Computed values

Compound & Space group & Theory & Volume at 300 K with vibrations by a learned potential [Å³ per atom] & measured \\
\hline
YS & Fm$\bar{3}$m & a learned potential, at 300 K with vibrations, on a structure that the potential relaxed and DFT didn't & 20.69 & volume 20.65 Å³/atom (diffraction) \\